DFT results

MgCd3S4 in Pm was studied in HSE06@PBE, where its theoretical band-gap energy equals 2.51 eV. Ca₂TeSe in P4mm, no. 99 (P4mm atomic arrangement with 50% mixed pairs) was studied in HSE06, where its theoretical band-gap energy equals 2.38 eV. Within HSE03, wurtzite gallium monophosphide is found to have a theoretical band-gap energy of 2.03 eV. In experiments on GaP (wurtzite, P63mc), the band gap is 2.13 eV (nanostructure, 4 K). Within LDA, Zn₄P₂S in P4/mmm, no. 123 is found to have a theoretical band-gap energy of 0.00 eV. Within LDA, In₄NI in P3m1, no. 156 is found to have a theoretical band-gap energy of 0.00 eV. Within PBE0, BST 50/50 in P4mm, no. 99 (biaxial ε∥ = -1.5%, (001) plane) is found to have a theoretical band-gap energy of 4.14 eV. Experiment gives Ba0.5Sr0.5TiO3 (alloy, Pm-3m) an optical gap of 3.05 eV (film, spin-coated at 5500 rpm on Si, annealed at 850 C, Tauc plot from reflectance). Within GLLB-SC, carborundum in Amm2, no. 38 (biaxial ε∥ = +1%, (001) plane) is found to have a theoretical band-gap energy of 0.77 eV. When unstrained SiC (α, P63mc) is measured, the band gap is 2.9 eV (indirect, approximate). Ge3Si in P3m1 (-0.5% uniaxial strain along [0001]) was studied in LDA (remark: doubtful: the gap is so narrow that the bands may be crossed or inverted), where its theoretical band-gap energy equals 0.12 eV.